Simulation summary

[rVV10] C14H8O2 [P2_1/c], 0.5 GPa: theoretical band-gap energy = 1.86 eV
[HSE12s] In2AlPAs2 [P3m1], 3 GPa: theoretical band-gap energy = 1.48 eV
[DFT (r2SCAN)] Y2Pt4PbGa [P-31m]: theoretical band-gap energy = 0.00 eV
[DFT-PBEsol] Ir3PtPd [R3m], 2.5 GPa: theoretical band-gap energy = 0.00 eV
[hybrid DFT (HSE06)] Mg4CoSTe4 [I-4]: theoretical band-gap energy = 2.50 eV
[hybrid DFT (HSE06)] Zn7S5SeTe [R3m], +1.5% axial strain in the [0001] direction: theoretical band-gap energy = 1.07 eV
[r2SCAN-L] Hf3Ta4TiSi4 [Amm2], (001) plane strained biaxially by -2%: theoretical band-gap energy = 0.00 eV
[DFT-PBEsol] indium bismuthide [P4/nmm], (100) plane strained biaxially by -2.4%: theoretical band-gap energy = 0.00 eV
[HISS+SOC] NiAs-type PtSb [P63/mmc]: theoretical band-gap energy = 0.00 eV; vs expt.: band gap = 0 eV (B8_1, a metal, no gap)
[PBEsol+SOC] Hf3FeIr2 [P4/mmm], (001) plane strained biaxially by -2.4%: theoretical band-gap energy = 0.00 eV
[vdW-DF3-opt1] Cd4Mg3S2Se5 [R3m], (11-20) plane strained biaxially by +2.4%: theoretical band-gap energy = 0.00 eV
[hybrid DFT (HSE06)] Sn4HgSe5 [I4/mmm]: theoretical band-gap energy = 0.00 eV
[WC] Ag3InSn2 [P6/mmm]: theoretical band-gap energy = 0.00 eV
[hybrid DFT (HSE06)] SnSSe [P6_3mc], (0001) plane strained biaxially by +1%: theoretical band-gap energy = 1.41 eV; vs expt.: SnSSe (alloy, P-3m1): band gap = 1.59 eV (nanostructure, diffuse reflectance)
[DFT-PBEsol] Ti2NbAl5 [I4/mmm]: theoretical band-gap energy = 0.00 eV
[DFT-PBEsol] Hf2Ti2IrCu [P4/mmm], (001) plane strained biaxially by -3.6%: theoretical band-gap energy = 0.00 eV
[DFT (r2SCAN)] LaCuPb [P63mc], -0.75% biaxial strain in the (10-10) plane: theoretical band-gap energy = 0.00 eV
[DFT (LDA)] Ba2CuPd3Zn4 [C222]: theoretical band-gap energy = 0.00 eV
[M06-2X] BeCdHgSe3 [P3m1], fixed BeCdHgS3 cell: theoretical band-gap energy = 4.15 eV
[DFT (r2SCAN)] Lu4SiGeS2 [Cmmm]: theoretical band-gap energy = 0.00 eV
[DFT (r2SCAN)] CuAg3Zn2Si2S8 [P1], -1% axial strain in the [010] direction: theoretical band-gap energy = 1.70 eV
[hybrid DFT (HSE06)] MgHgCd2Te4 [R3m]: theoretical band-gap energy = 1.11 eV
[DFT-PBEsol] Mg2RuH6 [Fm-3m], +2% axial strain in the [111] direction: theoretical band-gap energy = 2.98 eV
[hybrid DFT (HSE06)] Ge4SSeTe2 [I-42m]: theoretical band-gap energy = 0.00 eV
[hybrid DFT (HSE06)] KBiSTe [P2_1/m] (remark: doubtful: a label or description may not fit the structure that was computed): theoretical band-gap energy = 1.69 eV
[HSE03] MgHgSe2 [P-6m2]: theoretical band-gap energy = 0.00 eV
[PBEsol+SOC] FePd3Ni4 [I4/mmm]: theoretical band-gap energy = 0.00 eV
[B1WC] Sr2CuF6 [Cmce]: theoretical band-gap energy = 4.40 eV
[HISS] BaZrN2 [R-3m] (remark: doubtful): theoretical band-gap energy = 0.79 eV; vs expt.: BaZrN2 (P4/nmm): band gap = 1.97 eV (polycrystal, optical absorption edge)
[optB88-vdW] RuCu3Al6 [P3m1], applied [1-100]–[0001] shear of +2.4%: theoretical band-gap energy = 0.00 eV
[r2SCAN+D3(BJ)] InSeS [P21/c]: theoretical band-gap energy = 1.70 eV
[DFT-PBEsol] Ta2MnPd9 [P4/mmm]: theoretical band-gap energy = 0.00 eV